{"compound": "YPt2Ga2", "space_group": "I4/mmm", "method": "PET-OMat-S (machine-learned potential)", "elastic constant C44 [GPa]": 51.36, "Poisson's ratio (Hill average)": 0.351, "longitudinal speed of sound in a polycrystal [km/s]": 3.870, "transverse speed of sound in a polycrystal [km/s]": 1.854, "elastic Debye temperature [K]": 235.1}
{"compound": "Co3PbC", "space_group": "Pm-3m", "method": "DFT (PBE)", "elastic constant C44 [GPa]": 66.56, "largest spin moment on one atom [μB]": 0.742, "Poisson's ratio (Hill average)": 0.318, "longitudinal speed of sound in a polycrystal [km/s]": 5.040, "transverse speed of sound in a polycrystal [km/s]": 2.605, "elastic Debye temperature [K]": 380.7}
{"compound": "PtSn", "space_group": "Pm3̄m", "system": "using the CoSn cell parameters", "method": "DFT-LDA", "elastic constant C44 [GPa]": 118.6, "Poisson's ratio (Hill average)": 0.442}
{"compound": "ZrWC₂", "space_group": "P6̄m2", "method": "PET-OMat-S (machine-learned potential)", "elastic constant C44 [GPa]": 73.79, "Poisson's ratio (Hill average)": 0.293, "longitudinal speed of sound in a polycrystal [km/s]": 6.395, "transverse speed of sound in a polycrystal [km/s]": 3.458, "elastic Debye temperature [K]": 503.9}
{"compound": "CoNiTe₂", "space_group": "R3̄m", "method": "PET-OMat-S (machine-learned potential)", "elastic constant C44 [GPa]": 44.58, "Poisson's ratio (Hill average)": 0.399, "longitudinal speed of sound in a polycrystal [km/s]": 3.639, "transverse speed of sound in a polycrystal [km/s]": 1.493, "elastic Debye temperature [K]": 190.3}
{"compound": "Pb₂SbBr", "space_group": "P3m1", "system": "using the Pb₂SbI cell parameters", "method": "PET-MAD-S 1.6 (machine-learned potential)", "elastic constant C44 [GPa]": 1.91, "Poisson's ratio (Hill average)": 0.292, "longitudinal speed of sound in a polycrystal [km/s]": 1.499, "transverse speed of sound in a polycrystal [km/s]": 0.812, "elastic Debye temperature [K]": 78.13}
{"compound": "Al2NP", "space_group": "P3m1", "method": "PET-OMAD-S (machine-learned potential)", "elastic constant C44 [GPa]": 36.40}
{"compound": "MgOsO₃", "space_group": "R3̄", "method": "PET-OMat-S (machine-learned potential)", "elastic constant C44 [GPa]": 92.58, "Poisson's ratio (Hill average)": 0.341, "longitudinal speed of sound in a polycrystal [km/s]": 5.656, "transverse speed of sound in a polycrystal [km/s]": 2.776, "elastic Debye temperature [K]": 419.7}
{"compound": "Al₂Ru", "space_group": "Fm3̄m", "method": "optB86b-vdW", "elastic constant C44 [GPa]": 40.11, "Poisson's ratio (Hill average)": 0.359, "longitudinal speed of sound in a polycrystal [km/s]": 5.983, "transverse speed of sound in a polycrystal [km/s]": 2.805, "elastic Debye temperature [K]": 368.3, "experimental value": "Al2Ru (orthorhombic TiSi2 type, Fddd): Debye temperature = 520 K (ceramic, from elastic constants, ultrasonic pulse echo)"}
{"compound": "VMnC", "space_group": "I4̄m2", "method": "PET-OMat-S (machine-learned potential)", "elastic constant C44 [GPa]": 73.32}
{"compound": "ScAl2GaO6", "space_group": "R3", "method": "MACE-MPA-0 (machine-learned potential)", "elastic constant C44 [GPa]": 90.37, "Poisson's ratio (Hill average)": 0.288, "longitudinal speed of sound in a polycrystal [km/s]": 8.597, "transverse speed of sound in a polycrystal [km/s]": 4.687, "elastic Debye temperature [K]": 727.4}
{"compound": "HfSiC2", "space_group": "R3m", "method": "DFT (r2SCAN)", "remark": "doubtful: the cell is unstable against strain in DFT", "elastic constant C44 [GPa]": 2.79, "Poisson's ratio (Hill average)": 0.398}
{"compound": "Ca₂MnFeSi₂", "space_group": "P4̄m2", "method": "SevenNet-0 (machine-learned potential)", "elastic constant C44 [GPa]": 30.80}
{"compound": "Al8P2Bi3Sb3", "space_group": "P3m1", "method": "MACE-MPA-0 (machine-learned potential)", "elastic constant C44 [GPa]": 20.52, "Poisson's ratio (Hill average)": 0.336, "longitudinal speed of sound in a polycrystal [km/s]": 4.247, "transverse speed of sound in a polycrystal [km/s]": 2.112, "elastic Debye temperature [K]": 230.7}
{"compound": "rock-salt TiN", "space_group": "Fm-3m", "method": "DFT (PBE)", "elastic constant C44 [GPa]": 167.9, "Poisson's ratio (Hill average)": 0.225, "longitudinal speed of sound in a polycrystal [km/s]": 9.949, "transverse speed of sound in a polycrystal [km/s]": 5.930, "elastic Debye temperature [K]": 920.1, "experimental value": "C44 = 163 GPa (cubic), Poisson's ratio = 0.23 (298 K), longitudinal speed of sound = 9.4 km/s (Brillouin scattering), transverse speed of sound = 5.72 km/s (Brillouin scattering), Debye temperature = 636 K (B1, calorimetric, computed per mole of metal atoms only, low-temperature specific heat)"}
{"compound": "sodium bromide", "space_group": "Fm3̄m", "system": "using the AgBr cell parameters", "method": "optB88-vdW", "elastic constant C44 [GPa]": 10.36, "Poisson's ratio (Hill average)": 0.285, "longitudinal speed of sound in a polycrystal [km/s]": 3.888, "transverse speed of sound in a polycrystal [km/s]": 2.133, "elastic Debye temperature [K]": 242.9, "experimental value": "unstrained NaBr (Fm-3m): longitudinal speed of sound = 3.284 km/s (298 K), transverse speed of sound = 1.885 km/s (298 K); unstrained NaBr (NaCl type, Fm-3m): C44 = 10.15 GPa (single crystal, 298 K, adiabatic); unstrained NaBr (cubic, Fm-3m): Poisson's ratio = 0.26 (293 K, polycrystal average from single-crystal data), Debye temperature = 225 K (single crystal)"}